- α-quartz-type AsGaO₄ (P3₁21, no. 152): DFT (PBEsol) mean atomic volume 14 A^3/atom; vs experimental value: volume = 13.63 Å³/atom (293 K, diffraction)
- chalcopyrite CuInS₂ (I-42d, no. 122): optB88-vdW mean atomic volume 22 A^3/atom; vs experimental value: volume = 21.20 Å³/atom (diffraction)
- MnBr2 (P-3m1): DFT (PBEsol) mean atomic volume 27 A^3/atom
- Bi₃ClO₄ (C2/c, no. 15): PBE+D3 mean atomic volume 19 A^3/atom; vs experimental value: volume = 18.66 Å³/atom (293 K, diffraction)